First-principles data

ordered AgCl0.75Br0.25 in #121, -1.5% axial strain in the [001] direction by r²SCAN (remark: without LO-TO splitting) -> top optical phonon 194 cm-1
ordered Cd0.75Zn0.25Te in #38, +3% axial strain in the [100] direction by vdW-DF-C09 (remark: without LO-TO splitting) -> top optical phonon 180 cm-1
LuMgNO in P4/mmm, +2% biaxial strain in the (110) plane by r²SCAN (remark: without LO-TO splitting) -> top optical phonon 502 cm-1
NaScBi2O6 in R3 by r²SCAN (remark: without LO-TO splitting) -> top optical phonon 565 cm-1
Zr2Te3SeCl4 in #8, shear strain of +4.5% between the [100] and [010] directions by GGA-PBEsol (remark: doubtful: it relaxed to a cell whose proportions differ from the given one's by over 8%; without LO-TO splitting) -> top optical phonon 281 cm-1
GaAlNP in #156, -1.5% axial strain in the [11-20] direction by SOGGA11 (remark: without LO-TO splitting) -> top optical phonon 707 cm-1
ordered Si0.5Ge0.5 in #160 by r²SCAN (remark: without LO-TO splitting) -> top optical phonon 415 cm-1; vs measured: Si0.5Ge0.5 (diamond-type random alloy, Fd-3m): highest zone-centre phonon 490 cm⁻¹ (film, 300 K, Raman scattering)
silver aluminum sulfide (AgAlS2) in #115, pressure: 1 GPa by GGA-PBEsol (remark: without LO-TO splitting) -> top optical phonon 463 cm-1
LiBC4As4 in #215 by PET-OMat-S (machine-learned potential) (remark: without LO-TO splitting) -> top optical phonon 1272 cm-1
CsRbLi2Zn2O4 in C222, -1% uniaxial strain along [001] by r²SCAN (remark: without LO-TO splitting) -> top optical phonon 564 cm-1
BaSnTe in #187 by DFT-LDA (remark: doubtful: it relaxed to a cell whose proportions differ from the given one's by over 8%; without LO-TO splitting) -> top optical phonon 98 cm-1
Ga5AlP2As4 in #146 by GGA-PBEsol (remark: without LO-TO splitting) -> top optical phonon 404 cm-1
Pd2MgCu3 in #123 by HSE (remark: without LO-TO splitting) -> top optical phonon 270 cm-1
Ag2GaBO4 in #82, biaxial ε∥ = +1.5%, (001) plane by MACE-MPA-0+D3(BJ) (machine-learned potential) (remark: without LO-TO splitting) -> top optical phonon 832 cm-1
MgCd2Hg2Te5 in #160 by PET-OMat-S (machine-learned potential) (remark: without LO-TO splitting) -> top optical phonon 248 cm-1
Co2CuAl3 in Cmmm by r²SCAN (remark: without LO-TO splitting) -> top optical phonon 366 cm-1
CdHgS2 in R3m, at 4.5 GPa by r²SCAN (remark: without LO-TO splitting) -> top optical phonon 319 cm-1
TiRh2Al3 in #123, biaxial ε∥ = +1.5%, (001) plane by HISS (remark: without LO-TO splitting) -> top optical phonon 414 cm-1
NaRbBi2Se4 in #5, at the lattice parameters of NaRbBi2S4 by r²SCAN (remark: without LO-TO splitting) -> top optical phonon 188 cm-1
Cr3W5 in #229 by GGA-PBEsol (remark: without LO-TO splitting) -> top optical phonon 298 cm-1
CsCl-type barium telluride, pressure: 6 GPa by GGA-PBEsol (remark: without LO-TO splitting) -> top optical phonon 101 cm-1
CsIrSe2 in #194 by HSE (remark: without LO-TO splitting) -> top optical phonon 226 cm-1
ordered AlAs0.2Sb0.8 in #160, shear strain of +2.25% between the [0001] and [11-20] directions by HSE (remark: without LO-TO splitting) -> top optical phonon 363 cm-1
RbLiZnF6 in #149, under uniaxial strain of +1.5% in the [0001] direction, other dimensions fixed by r²SCAN (remark: without LO-TO splitting) -> top optical phonon 485 cm-1